* tetragonal O3PbTi: SCAN atomic volume 13.1 Å³ per atom; vs experiment: volume = 12.67 Å³/atom (158 K, diffraction)
* chalcopyrite P2SiZn [I-42d]: revPBE+D3 atomic volume 18.3 Å³ per atom